First-principles data

compound  symmetry  case  functional  remark  result  measured
CoMg₁₅O₁₆  R3̄m  temperature: 300  r²SCAN+U  without scattering by spins  mean lattice thermal conductivity with one isotope of each element at 300 K by the Boltzmann equation in r2SCAN+U 29.46 W/(m K)  -
Au₄Li  I4/m  -  r2SCAN  -  phonon-limited resistivity at 300 K along the best direction in r2SCAN 6.50 μΩ cm; ratio of the highest to the lowest resistivity by direction in r2SCAN 1.04; phonon-limited resistivity at 77 K by Ziman's formula in r2SCAN 1.38 μΩ cm; rise of the phonon-limited resistivity with temperature at 300 K in r2SCAN 0.347 % per K; Drude lifetime of the electrons at 300 K in r2SCAN 15.2 fs; plasma energy in r2SCAN 6.98 eV  -
Mn₃Ag₄O₈  R32  -  r²SCAN+U  -  energy of formation -1.19 eV/atom  -
Cu3CdO4  Pm-3n  -  r²SCAN+U  -  shear modulus 52 GPa; Young's modulus 143 GPa  -
RuOCl₂  Immm  -  HSE06+D3  -  volume 18.0 Å³/atom  -
Sc₂Zn₄AgNaO₈  R3̄m  -  PBEsol  -  energy of formation -2.04 eV/atom  -
Nb₂TaLiNa₂O₆  P6₃/mmc  -  r2SCAN  -  energy of formation -2.50 eV/atom  -
VNbO₄  P2₁2₁2  double counting: following, bands: r2scan, kelvin: 600, wavelength: 633  r²SCAN+DMFT at 600 K with no U on the anions  -  reflectance at 633 nm by DMFT 18 %; absorption coefficient at 633 nm by DMFT 7.0 per μm  -
La4Pt3  R-3c  -  r2SCAN  -  energy of formation -1.13 eV/atom  -
PbLa₂Se  P4/mmm  -  r2SCAN  -  logarithmic mean energy of the phonons that couple in r2SCAN 10.7 meV; product of λ and the phonons' mean square energy 17 meV²  -
Al₁₇P₆  P4̄m2  spin-orbit: if heavy  r2SCAN  -  phonon-limited resistivity at 300 K along the best direction in r2SCAN, with any correction for spin-orbit coupling 15.69 μΩ cm; ratio of the highest to the lowest resistivity by direction in r2SCAN, with any correction for spin-orbit coupling 3062.54; phonon-limited resistivity at 77 K by Ziman's formula in r2SCAN, with any correction for spin-orbit coupling 2.71 μΩ cm; rise of the phonon-limited resistivity with temperature at 300 K in r2SCAN, with any correction for spin-orbit coupling 0.389 % per K; Drude lifetime of the electrons at 300 K in r2SCAN, with any correction for spin-orbit coupling 10.0 fs; plasma energy in r2SCAN, with any correction for spin-orbit coupling 4.55 eV  -
AlAsO₄  Cmmm  -  r2SCAN  -  strongest Raman line above 50 cm⁻¹ 855 cm⁻¹; scattering efficiency of the strongest Raman line above 50 cm⁻¹ 320.7 10⁻⁹ per cm and steradian; scattering efficiency of all the Raman lines above 50 cm⁻¹, longitudinal ones aside 387.1 10⁻⁹ per cm and steradian; share of the strongest Raman line in the spectrum's area 83 %; highest vibration at Γ, without the longitudinal shift 855 cm⁻¹  -
Li₂SiN₄S  I4̄  (101) surface plane  r2SCAN  may be polar  surface energy 1.98 J/m2  -
Ta₂Ti₂SrBa₂NaO₁₂  P4̄m2  element: Ta  r2SCAN  -  mean screening shift of Ta 4f7/2 0.30 eV  -
Nb₂OF₄  Im3̄m  -  r2SCAN  the magnetic order is undecided  net moment 0.07 μB/atom  -
MoAlGe2  P42nm  -  r2SCAN  -  volume 19.0 Å³/atom  -
MgKHF₂  Pmma  -  r²SCAN+rVV10  -  bulk modulus 62 GPa  -
TcLaO₅  Cmcm  -  r2SCAN  -  volume 16.8 Å³/atom  -
GaBa₄Sb₃O₁₂  I4₁/amd  -  r²SCAN+rVV10  -  net moment 0.00 μB/atom  -
SnGe2Si  I-42d  -  r2SCAN  -  shear modulus 49 GPa; Young's modulus 118 GPa  -
Be3As2  P42/nmc  temperature: 900, bands: hse06, carriers: holes, doping: 19  derived from AMSET without the carriers' screening of phonons (r²SCAN's bands fitted to HSE06's, with spin-orbit coupling), and from the phonons' Boltzmann equation (r²SCAN)  -  peak figure of merit with holes at 900 K for the lattice scaled from 300 K 0.51  -
Ni₂TiHf₃  Fd3̄m  (210) surface plane, no spin  r2SCAN  -  surface energy 2.21 J/m2  -
NaAgSb2  Pna21  -  HSE06  -  volume 28.1 Å³/atom  -
Al₁₂MgSc₃  Im3̄m  spin-orbit: if heavy  phonons alone in r²SCAN, at 300 K  -  phonon-limited resistivity at 300 K 15.52 μΩ cm; mean free path of electrons at 300 K in r2SCAN, with any correction for spin-orbit coupling 11.8 nm  -
Cs₂Ni₂Se₃O₁₂  P2₁3  temperature: 300  Boltzmann equation in r²SCAN+U  -  mean width of the phonons, as a share of their frequency, in r2SCAN+U at 300 K 4.2 %; share of the lattice thermal conductivity that is tunnelling between modes in r2SCAN+U at 300 K 36 %  -
GaSbS  Pbam  -  r²SCAN+rVV10  -  volume 26.0 Å³/atom  -
Al2S3  I41/amd  -  r2SCAN  -  volume 18.6 Å³/atom  -
AuCuSiTe₃  Cc  -  HSE06  -  theoretical band gap 0.52 eV  -
rhombohedral YOF  R3̄m  -  r2SCAN  -  volume 13.1 Å³/atom  volume 13.10 Å³/atom (diffraction)
Sc2CoIn  P4/mmm  -  r2SCAN  -  density 5.73 g/cm³; energy above competing phases -9 meV/atom; cohesive energy 4.26 eV/atom; states at Fermi level 0.44 per eV per atom  -
IrNb₆Si  Pmna  (101) surface plane  r2SCAN  -  surface energy 2.47 J/m2  -
NiPdO2  R-3m  double counting: following, bands: r2scan, kelvin: 600  r²SCAN+DMFT at 600 K, paramagnetic, with an assumed rate for phonons  with mostly assumed scattering  resistivity at 600 K by DMFT 51 μΩ cm; Seebeck coefficient at 600 K by DMFT 1 μV/K  -